Se4 V1 Zr1 (#123) by PBEsol → average DOS within approximately ±0.2 eV of the Fermi level 0.448 states/eV per atom, spin polarization P close to the Fermi level 55.30 %, max. atomic spin moment m_s 1.795 μ_B
Ag6SnGe (Pmm2) by PBE → average DOS within approximately ±0.2 eV of the Fermi level 0.277 states/eV per atom
Ag3 As1 (#25), -1% biaxial strain in the (001) plane by optB86b-vdW → average DOS within approximately ±0.2 eV of the Fermi level 0.318 states/eV per atom, average band velocity magnitude at E_F 7.296 10⁵ m/s, strain energy per atom 1.029 meV per atom, average in-plane stress (tensile positive) -0.987 GPa
face-centered cubic Au by revPBE → average DOS within approximately ±0.2 eV of the Fermi level 0.295 states/eV per atom, average band velocity magnitude at E_F 13.21 10⁵ m/s, G_VRH 17.15 GPa, Hill-averaged Young's modulus 49.25 GPa, elastic stiffness constant C11 141.8 GPa, elastic stiffness constant C12 121.4 GPa; vs experiment: shear modulus = 27 GPa, Young's modulus = 79 GPa (fcc), C11 = 192.5 GPa (single crystal, 300 K), C12 = 164 GPa (single crystal, 298 K, adiabatic)
Mo1 Si2 (#225) by LDA → average DOS within approximately ±0.2 eV of the Fermi level 0.718 states/eV per atom, average band velocity magnitude at E_F 4.615 10⁵ m/s, energy relative to the P6222 phase 841.1 meV per atom
As1 Bi1 (#194) by revPBE (remark: doubtful) → average DOS within approximately ±0.2 eV of the Fermi level 0.310 states/eV per atom
Cd1 Hg1 Se1 Te1 (#160), on the lattice of HgZnSeTe by PBEsol → average DOS within approximately ±0.2 eV of the Fermi level 0.435 states/eV per atom, average band velocity magnitude at E_F 6.199 10⁵ m/s
Ni3 Pb2 Zn3 (#25) by rSCAN → average DOS within approximately ±0.2 eV of the Fermi level 0.547 states/eV per atom
Al1 As1 B1 N1 (#156) by optB88-vdW → average DOS within approximately ±0.2 eV of the Fermi level 0.121 states/eV per atom
GaTaCGe (P3m1), +2% biaxial strain in the (0001) plane by PBE → average DOS within approximately ±0.2 eV of the Fermi level 0.461 states/eV per atom, strain energy per atom 7.912 meV per atom, average in-plane stress (tensile positive) 3.629 GPa
As2 Ca1 V2 (#164), +1.5% biaxial strain in the (0001) plane by LDA → average DOS within approximately ±0.2 eV of the Fermi level 0.478 states/eV per atom, strain energy per atom 5.378 meV per atom, average in-plane stress (tensile positive) 3.012 GPa
Ta2N (P63/mmc) by LAK → average DOS within approximately ±0.2 eV of the Fermi level 0.481 states/eV per atom
MnP-type NiGe, -3% biaxial strain in the (010) plane by WC → average DOS within approximately ±0.2 eV of the Fermi level 0.303 states/eV per atom
Al2 Ru1 Ti1 W1 (#107), +2% uniaxial strain along [100] by PBEsol → average DOS within approximately ±0.2 eV of the Fermi level 0.748 states/eV per atom, uniaxial stress σ (positive in tension) 2.424 GPa
Al1 S2 Se2 Ta1, sheet by PBE → average DOS within approximately ±0.2 eV of the Fermi level 0.181 states/eV per atom
C4 Ge1 Si4 Sn1 (#156), -0.8% biaxial strain in the (11-20) plane by PBE → average DOS within approximately ±0.2 eV of the Fermi level 0.133 states/eV per atom, strain energy per atom 1.997 meV per atom, average in-plane stress (tensile positive) -2.669 GPa
O6 Os1 Tc1 (#123) by PW91 → average DOS within approximately ±0.2 eV of the Fermi level 0.289 states/eV per atom
Nb1 Se3 Te1 Ti1 (#156), +0.75% biaxial strain in the (0001) plane by r2SCAN+rVV10 (remark: doubtful: the average over energy may be far from the value at the Fermi level itself, and can even change the other way) → average DOS within approximately ±0.2 eV of the Fermi level 0.791 states/eV per atom
C2 Nb1 Si2 Ti3 (#25) by r2SCAN+rVV10 → average DOS within approximately ±0.2 eV of the Fermi level 0.590 states/eV per atom
Co2 Ge1 Pt2 Si3 (#6) by PBEsol → average DOS within approximately ±0.2 eV of the Fermi level 0.200 states/eV per atom
Cu1 Sn1 Ti1 (#186) by PBEsol (remark: doubtful) → average DOS within approximately ±0.2 eV of the Fermi level 0.569 states/eV per atom
Fe2AsI, sheet, -0.5% uniaxial strain in its plane, at right angles to a shortest lattice vector by PBE → average DOS within approximately ±0.2 eV of the Fermi level 0.597 states/eV per atom, spin polarization P close to the Fermi level -7.71 %, max. atomic spin moment m_s 2.495 μ_B, strain energy per atom 0.125 meV per atom, uniaxial stress (tension positive) -0.176 N/m
RuMo2Al (Fm-3m), on the lattice of RuCo2Al by PBEsol → average DOS within approximately ±0.2 eV of the Fermi level 0.940 states/eV per atom, average band velocity magnitude at E_F 4.392 10⁵ m/s, Drude plasma energy ħω_p averaged over directions 7.139 eV, orientationally averaged ρλ figure of merit 5.260 10⁻¹⁶ Ω m²
Au1 In1 Se2 (#156) by r²SCAN → average DOS within approximately ±0.2 eV of the Fermi level 0.153 states/eV per atom